At the HSE06 hybrid DFT level, ordered Cd0.5Zn0.5O (#26) shows a magnetic moment per atom of 0.00 Bohr magnetons per atom.
At the r2SCANh level, BiNbO4 (Pnna) shows a magnetic moment per atom of 0.00 Bohr magnetons per atom.
According to r2SCAN meta-GGA, LiSr6Al6TaO18 (R-3) has an atomic volume of 13.8 Å³ per atom.
According to HSE06 hybrid DFT, DyO6PbSrTa (#14) (remark: 4f levels left out) has a calculated band-gap energy of 4.82 eV.
At the optB86b-vdW level, OsPt2 (#164) shows a magnetic moment per atom of 0.00 Bohr magnetons per atom.
According to r2SCAN+rVV10, Cd2Cs2MgTe4 (#62) has a mass per unit volume of 4.96 g/cm3, an E_compound − E_competing phases of 17 meV atom⁻¹ and an energy of cohesion of 2.76 eV/atom.
According to r2SCAN+rVV10, ordered Sn2SiTe0.25Se1.25S2.5 (021) (#1) has a γ_surf of 0.27 J m-2.
According to r2SCAN meta-GGA, GeNi (0001) (#191) (no spin) has a work function of 4.85 eV.
At the r2SCAN+rVV10 level, CsFSnTe (#99) shows a magnetic moment per atom of 0.00 Bohr magnetons per atom.
At the r2SCAN+U level, Ni3O8Zn2 (#12) shows a mass per unit volume of 5.73 g/cm3 and an E_compound − E_competing phases of 81 meV atom⁻¹.
According to HSE06 hybrid DFT, AlTaO4 (P2/c) has an atomic volume of 10.0 Å³ per atom. In the lab, AlTaO4 (C2/m) shows a volume of 11.73 Å³/atom (diffraction).
At the r2SCAN meta-GGA level, YPO4 (P21/c) shows a maximum directional lattice thermal conductivity at 300 K from the Boltzmann transport equation with r2SCAN of 3.94 W/m-K.
According to r2SCAN+U, MgMoO4 (P21/m) (temperature: 300) has a lattice thermal conductivity along the c axis at 300 K (BTE, r2SCAN+U) of 1.86 W/m-K.
At the HSE06 hybrid DFT level, CuInTe2 (I-42d) shows a magnetic moment per atom of 0.00 Bohr magnetons per atom.
According to r2SCAN meta-GGA, Mo6S8Ti (#1) has an atomic volume of 17.9 Å³ per atom.
At the r2SCAN meta-GGA level, Be2O4Si (#7) (temperature: 300) shows a c-axis lattice thermal conductivity at 300 K from the Boltzmann transport equation with r2SCAN of 95.32 W/m-K and a κ_lat/α_linear (r2SCAN, 300 K) of 19.58 MW/m.
According to r2SCAN meta-GGA, Al5Ga (#194) has a G of 26 GPa and a Young modulus of 72 GPa.
At the HSE06 hybrid DFT level, AgCs2F4 (#64) shows a calculated band-gap energy of 2.42 eV. In the lab, AgCs2F4 (phase not stated) shows an optical gap of 2.2 eV (optical absorption).
According to Boltzmann equation in the hybrid HSE06, GaMnO3 (#51) (temperature: 300) (remark: without scattering by spins) has a HSE06-BTE ⟨κ_l⟩ at 300 K of 8.25 W/m-K, a smallest eigenvalue of the HSE06 κ_l tensor at 300 K of 4.70 W/m-K and a maximum-to-minimum directional phonon thermal conductivity ratio at 300 K from HSE06 of 3.2.
According to Meep, on r2SCAN with the gap of HSE06, BaCaMgTe3 (#62) has a zone efficiency of a planar lens at 532 nm of 68 %.
According to r2SCAN meta-GGA, the (01-11) surface of BaCaMg4Bi4 (P-3m1) has a γ_surf of 0.50 J m-2.
At the Meep, on r2SCAN with the gap of HSE06 level, Ca6Pd3PtO12 (P-1) shows a wire-grid PER at 193 nm of 36.1 dB and a transmittance of the wire-grid polariser at a wavelength of 193 nm of 24 %.
At the Boltzmann equation in r2SCAN level, chalcopyrite CdP2Si shows a fraction of the phonon thermal conductivity carried by interband tunneling at 300 K (r2SCAN BTE) of 0.74 %, a highest-to-lowest directional ratio of lattice thermal conductivity κ_l at 300 K obtained by solving the BTE with r2SCAN force constants of 1.09, a lattice thermal conductivity along the least conductive direction at 300 K (BTE, r2SCAN) of 12.00 W/m-K, a r2SCAN Boltzmann-equation mean phonon linewidth relative to frequency at 300 K of 0.82 % and a Tr(κ_L)/3 (r2SCAN, T = 300 K) of 12.72 W/m-K. Experiment gives CdP2Si (I-42d) a thermal conductivity of 13.6 W/(m K) (chalcopyrite, single crystal).
According to r2SCAN+U, InO3V (#186) (remark: the magnetic order is undecided) has a maximum magnetic moment on an individual atom of 1.51 Bohr magnetons, a magnetization of 0.39 T and an energy of the lowest non-ferromagnetic order relative to the ferromagnetic state of -1 meV per magnetic atom.
According to r2SCAN+U, Ni5O6 (#12) (remark: the magnetic order is undecided) has a maximum magnetic moment on an individual atom of 1.67 Bohr magnetons, a magnetization of 0.00 T, a magnitude of the spin polarisation P at the Fermi energy of 100 % and an energy of the lowest non-ferromagnetic order relative to the ferromagnetic state of -15.9 meV per magnetic atom.
At the HSE06+D3 level, CdGe2N2O2 (#166) shows a calculated E_g (direct) of 3.34 eV, a mass per unit volume of 6.43 g/cm3 and an E_compound − E_competing phases of 98 meV atom⁻¹.
At the r2SCAN with the coupling to phonons level, TiNbC2 (R-3m) shows a γ (r2SCAN) of 4.49 mJ/(mol K²).
At the r2SCAN+U level, MgNiO2 (R-3m) (temperature: 300, grain: 20) (remark: without scattering by spins) shows a phonon thermal conductivity κ_ph in the direction where it is highest, from the Boltzmann equation with r2SCAN+U at 300 K of 27.36 W/m-K, a directionally averaged isotopically pure lattice thermal conductivity κ_lat at 300 K from the Boltzmann transport equation with r²SCAN+U of 27.37 W/m-K, a lattice thermal conductivity along the a axis at 300 K from the Boltzmann transport equation with r2SCAN+U of 27.36 W/m-K, a κ_lat,b (300 K, BTE, r²SCAN+U) of 27.36 W/m-K and a lattice thermal conductivity along the c axis at 300 K (BTE, r2SCAN+U) of 22.67 W/m-K.
At the HSE06 hybrid DFT level, NbSiO3N (Ima2) shows a magnetic moment per atom of 0.00 Bohr magnetons per atom.
According to r2SCAN+rVV10, Cu3In6SiTe13Tl (#1) has a maximum directional lattice thermal conductivity at 300 K from the Boltzmann transport equation with r2SCAN of 0.77 W/m-K.
According to phonons at Γ and the response to a field (r2SCAN), InSbTe (#62) (temperature: 600, bands: hse06, carriers: electrons, doping: 19) has a static relative permittivity supplied to AMSET of 14.8 and an effective polar phonon frequency in energy units of 18 meV.
According to r2SCAN, with a core hole, GeSbScTe4 (#62) (element: Ge) has a site-averaged germanium 3d5/2 XPS binding energy calculated with a core hole of 29.69 eV and a site-to-site spread in Ge 3d5/2 binding energy (max − min) of 0.00 eV.